First-principles data

- tetragonal lanthanum vanadate(100) surface (space group I41/amd, #141), film 11.3 angstroms in thickness: PET-MAD-S 1.6+D3(BJ) (machine-learned potential) surface energy 0.66 J/m2
- AlBAs2 (space group P-4m2, #115): DFT (PBE) (remark: doubtful) mean electronic relative permittivity 11.45, long-wavelength refractive index (mean over directions) 3.384
- 3C-gallium phosphide: DFT-LDA volume 20.1 Å³/atom; vs expt.: volume 20.24 Å³/atom (diffraction)
- Y3BiSe4 (space group Pm-3m): DFT (PBEsol) volume 24.6 Å³/atom
- B2 NiMn (space group Pm-3m): DFT (PBE) density of states within about 0.2 eV of the Fermi level 0.761 states/eV per atom, mean Fermi velocity 3.468 10⁵ m/s, spin polarisation near the Fermi level -65.39 %, largest spin moment on one atom 3.349 μB
- Heusler compound CrRu2Si: DFT (PBEsol) (remark: not the ground state) net moment 0.50 μB/atom
- YPdAl (space group P31m, #157), neutral vacancy on the aluminum sublattice (V(Al)), 27-atom supercell, referenced to the pure elements: r2SCAN meta-GGA defect formation energy 1.88 eV
- kyawthuite (bismuth antimonate), substitutional lead on the bismuth site (Pb(Bi)), 16.7% Pb doping: HSE06@PBE calculated widest gap near the Fermi level 2.406 eV, calculated gap between filled and empty levels 0.889 eV, net spin moment of the cell 1 μB, largest spin moment on one atom 0.189 μB
- CaCo2P2(100) surface (space group I4/mmm, #139), film 5.8 angstroms in thickness: DFT (PBE) density of states within about 0.2 eV of the Fermi level 0.501 states/eV per atom, largest spin moment on one atom 0.000 μB
- Pb2ZrTiO6 (PZT 50/50) (space group Pm, #6), neutral titanium self-interstitial (Ti(i)), periodic cell with 30 atoms: DFT (PBE) (remark: doubtful: the moment doesn't fit the electron count, so bands are partly filled on this k-mesh) calculated widest gap near the Fermi level 0.541 eV, calculated gap between filled and empty levels 0.000 eV
- L12-ordered Fe3Pt(111) surface, film 4.3 angstroms in thickness: r2SCAN meta-GGA (remark: doubtful: it includes the strain energy of another functional's geometry) surface energy 2.01 J/m2
- Sb4S3Te3 (space group Cm, #8): MACE-MPA-0+D3(BJ) (machine-learned potential) bulk modulus 44 GPa
- monoclinic NiTi, substitutional silver on the nickel site (Ag(Ni)), 8.33% Ag-doped, under -1.5% (010) epitaxial strain: DFT-LDA density of states within about 0.4 eV of the Fermi level 0.979 states/eV per atom
- Si2C (disilicon carbide) (space group Imm2, #44), neutral vacancy on the silicon sublattice (V(Si)) (next to 2 C), silicon-rich, 30 atoms/cell: DFT (PBE) defect formation energy 0.31 eV
- LaSc2RuO6 (space group R3): DFT (PBE) largest spin moment on one atom 0.780 μB
- AlN (aluminum nitride) (space group F-43m, #216), (110)-oriented surface, film 12.4 angstroms in thickness: r2SCAN meta-GGA electron affinity 2.59 eV; vs expt.: AlN (wurtzite, P63mc): electron affinity 1.9 eV (298 K)
- Al6As4SbP(010) surface (space group Cm, #8), film 12.3 angstroms in thickness: DFT (PBE) ionization energy 5.18 eV
- CoNiSi4(101) surface (space group P4/mmm, #123), film 9.2 angstroms in thickness: DFT (PBE) work function 5.10 eV
- Ta2O5 (tantalum pentoxide) (space group Cmmm, #65), substitutional nitrogen on the oxygen site (N(O)) (site 2 of 3), 20% N doping: DFT (PBE) lattice constant a 3.932 Å, lattice constant c 3.902 Å, mean distance from the doped site to its 3 nearest neighbours 2.098 Å, change in volume per atom 2.656 %
- IrPtGe2 (space group Pmc21, #26): PET-MAD-S 1.6 (machine-learned potential) bulk modulus 143 GPa
- Nb4C2PS (space group P-6m2, #187), neutral vacancy on the sulfur sublattice (V(S)), (0001) biaxial strain ε = +2.4%, 32-atom cell, relative to the pure elements: PET-MAD-S 1.6 (machine-learned potential) defect formation energy 3.05 eV
- OsSe2 (osmium diselenide), thin (001)-oriented layer, approx. thickness 9 Å, Te instead of the outermost Se: optB88-vdW ionization energy 4.78 eV
- ZnAl2O4 spinel (space group Fd-3m), Li substituting for Zn, 1 in 4: PBE+D3 (remark: doubtful) net spin moment of the cell 0.000 μB, largest spin moment on one atom 0.000 μB
- CdZnTe2 (space group P3m1, #156), substitutional aluminum on the cadmium site (Al(Cd)), 1/9 substitution: PET-OMat-S (machine-learned potential) substitution energy 0.26 eV